Computed values

At the MACE-MPA-0 (machine-learned potential) level, zinc blende Sn₀.₅Ge₀.₅ (+1.6% biaxial strain in the (001) plane) shows a volume of 28.8 Å³/atom.

According to DFT (r2SCAN), breithauptite (NiSb) in P63/mmc (at 20 GPa) has a volume of 15.2 Å³/atom. Measurements on NiSb (P63/mmc) at ambient pressure find a volume of 17.28 Å³/atom (diffraction).

According to PET-OMAD-S (machine-learned potential), InB3N4 in P-43m has a volume of 8.0 Å³/atom.

According to DFT (r2SCAN), 4H-gold in P6₃/mmc, #194 has a volume of 17.6 Å³/atom. As measured, Au (Fm-3m) has a volume of 16.96 Å³/atom (diffraction).

According to revTPSS, alpha-aluminum fluoride has a volume of 11.0 Å³/atom. Experimentally, it has a volume of 10.90 Å³/atom (diffraction).

According to DFT (PBEsol), rock salt lithium fluoride (+1% uniaxial strain along [001]) has a volume of 8.1 Å³/atom. In the lab, unstrained LiF (Fm-3m) shows a volume of 8.17 Å³/atom (diffraction).

According to EAM (force field), Al₅Pt in P4/mmm, #123 has a volume of 15.9 Å³/atom.

At the DFT (PBE) level, Sn2SbAs in P4/mmm shows a volume of 27.1 Å³/atom.

According to MACE-MPA-0 (machine-learned potential), AlNbRu₂ in P4/mmm, #123 has a volume of 14.9 Å³/atom. In the lab, AlNbRu2 (Fm-3m) shows a volume of 14.43 Å³/atom (diffraction).

According to DFT (PBE), AlCu₆Rh in P6̄m2, #187 has a volume of 12.6 Å³/atom.

According to PET-OMAD-S (machine-learned potential), GaBPSb in P3m1 (+2% biaxial strain in the (0001) plane) has a volume of 19.6 Å³/atom.

According to DFT (PBEsol), cubic BAs in F-43m has a volume of 13.6 Å³/atom. As measured, it has a volume of 13.63 Å³/atom (diffraction).

At the DFT (PBE) level, zinc blende cadmium telluride in F4̄3m, #216 (+1.5% biaxial strain in the (001) plane) shows a volume of 36.7 Å³/atom. When unstrained CdTe (F-43m) is measured, the volume is 34.01 Å³/atom (diffraction).

At the DFT (PBEsol) level, CuLuS₂ in P3m1, #156 shows a volume of 18.8 Å³/atom. Experimentally, CuLuS2 (Pnma) has a volume of 20.06 Å³/atom (diffraction).

At the DFT (PBE) level, rock-salt RbI in Fm-3m shows a volume of 52.6 Å³/atom. In the lab, it shows a volume of 49.21 Å³/atom (diffraction).

At the DFT (PBEsol) level, MgCd2S3 in I-4m2 shows a volume of 24.0 Å³/atom.

According to DFT (PBEsol), wurtzite magnesium selenide in P6₃mc, #186 has a volume of 26.1 Å³/atom.

According to DFT (PBEsol), CNbZr in R3m, #160 has a volume of 15.2 Å³/atom.

According to PET-OMat-S (machine-learned potential), AlGeLi in I4₁md, #109 has a volume of 20.7 Å³/atom. In experiments on AlGeLi (F-43m), the volume is 17.81 Å³/atom (293 K, diffraction).

At the DFT (PBEsol) level, C54-titanium disilicide (-1% biaxial strain in the (001) plane) shows a volume of 13.6 Å³/atom. In the lab, unstrained TiSi2 (Fddd) shows a volume of 14.14 Å³/atom (diffraction).

At the CHGNet 0.3.0 (machine-learned potential) level, zinc blende ZnS (at 6 GPa) shows a volume of 19.0 Å³/atom. Experiment gives ZnS (F-43m) at ambient pressure a volume of 19.78 Å³/atom (diffraction).

According to PET-MAD-S 1.6 (machine-learned potential), antifluorite Na2S in Fm-3m has a volume of 23.0 Å³/atom. When it is measured, the volume is 23.39 Å³/atom (diffraction).

At the SevenNet-l3i5 (machine-learned potential) level, fcc titanium shows a volume of 17.3 Å³/atom. Experimentally, Ti (P63/mmc) has a volume of 17.66 Å³/atom (diffraction).

At the DFT (r2SCAN) level, B3 titanium carbide shows a volume of 13.2 Å³/atom. When TiC (Fm-3m) is measured, the volume is 10.13 Å³/atom (diffraction).